First-principles data

HfCrRuAl (F-43m), (110) surface plane, film thickness 6.6 Å / HSE / theoretical VBM–CBM gap 0.0 eV
VPd2NiGe2 (P-4m2), (001) surface, 19.9 Å film / HSE / mean density of states in a window of roughly ±0.2 eV centred on E_F 0.253 states/eV per atom / spin polarization ratio near the Fermi energy -16.04 % / largest local magnetic moment (spin contribution) 2.178 Bohr magnetons
Ag7Cu (I4/mmm), neutral Cu vacancy, 32-atom cell / BEEF-vdW / mean density of states in a window of roughly ±0.4 eV centred on E_F 0.274 states/eV per atom
Hf3NiGe2 (Pnma), (100) surface plane, film thickness 15.9 Å / HSEsol / mean density of states in a window of roughly ±0.2 eV centred on E_F 0.402 states/eV per atom
Rb2TlInO4 (P2/m), point defect V_Rb^{×} (site 2 of 2), vs. pure elements, 32 atoms/cell / HSE (remark: doubtful: it includes the strain energy of another functional's geometry) / defect formation enthalpy ΔH_f 3.1 eV
Ru5Rh (C2/m), (100) surface plane, film thickness 14.1 Å / r²SCAN / WF 4.6 eV
Zr4NiGe (I422), (100) surface plane, film thickness 13.0 Å / DFT-LDA (remark: doubtful: it includes the strain energy of another functional's geometry) / specific surface energy 2.3 J/m²
CdHgTe2 (I-42d), (110) surface, 6.9 Å film / EV93 / E_vac − E_VBM 4.8 eV
A15 W3Si / v2-sregTM / mean density of states in a window of roughly ±0.4 eV centred on E_F 0.434 states/eV per atom
YRhPdIn (F-43m) / MGGAC / mean density of states in a window of roughly ±0.2 eV centred on E_F 0.654 states/eV per atom / average Fermi velocity 4.950 10⁵ m/s
Sr6Zn5Al (Cmmm), (100) surface plane, film thickness 8.1 Å / WC / WF 2.8 eV
In2Ga2Al3As7 (Cm), point defect Mg_Al (site 3 of 3), 1 in every 9 substituted / DFT-LDA / theoretical HOMO-LUMO gap 0.000 eV
ZrSnSe3Te (Cc) / r2SCAN+D3(BJ) (remark: doubtful: it includes the strain energy of another functional's geometry) / E_f -0.8 eV atom⁻¹
Zr2TiIr2In3 (Amm2), (010) surface plane, film thickness 12.9 Å / DFT-LDA / WF 3.7 eV
CrSiTe3 (R-3), sheet, 1 layer / PET-OMat-S+D3(BJ) (machine-learned potential) / energy of cleavage 0.4 J/m²
Ni8Cu (I4/mmm), (110) surface plane, film thickness 10.4 Å / GGA-PBEsol / theoretical VBM–CBM gap 0.0 eV
D019 TiCo3 / MACE-MPA-0 (machine-learned potential) / atomic volume 12 Å³/atom [experiment: TiCo3 (Pm-3m): volume 11.38 Å³/atom (diffraction)]
NbV6Mo2 (C2/m), (001) surface, 8.7 Å film / GAM / mean density of states in a window of roughly ±0.2 eV centred on E_F 1.436 states/eV per atom
Zr3Al2 (P42/mnm), (100) surface plane, film thickness 11.4 Å / HSE / WF 3.6 eV
Zr4Cd2O (P-1) / r²SCAN / atomic volume 19 Å³/atom
BaY3Ru (Pmma), (001) surface plane, film thickness 19.9 Å / HISS / mean density of states in a window of roughly ±0.2 eV centred on E_F 0.854 states/eV per atom
BaSn5Te6 (C2/m), point defect V_Sn^{×} (site 1 of 3), 36-atom host supercell / r²SCAN / avg. 1NN radial relaxation around the defect (+ outward, − inward) 0.076 Å / displacement d_max of the most displaced host atom 0.218 Å
CaRhGe2 (C2/m), point defect V_Rh^{×}, 32-atom host supercell / r²SCAN / avg. 1NN radial relaxation around the defect (+ outward, − inward) 0.096 Å / displacement d_max of the most displaced host atom 0.361 Å
B20 PtAl (P213), point defect Mo_Al, 1 in every 16 substituted / HSE (remark: doubtful: it includes the strain energy of another functional's geometry) / substitution energy 3.6 eV